{"formula": "Y3Ge2", "sg": "P4/mbm", "xc": "r2SCAN meta-GGA", "atomic volume [A^3/atom]": 24}
{"formula": "CdAs2", "sg": "I4122", "xc": "r2SCAN meta-GGA", "atomic volume [A^3/atom]": 25}
{"formula": "Ca1 Cu7 F32 Sr8", "sg": "Immm", "xc": "r²SCAN+U", "atomic volume [A^3/atom]": 14}
{"formula": "ScGa", "sg": "Pm-3m", "experimental value": "ScGa (Cmcm): volume = 19.98 Å³/atom (diffraction)", "xc": "r2SCAN meta-GGA", "atomic volume [A^3/atom]": 19}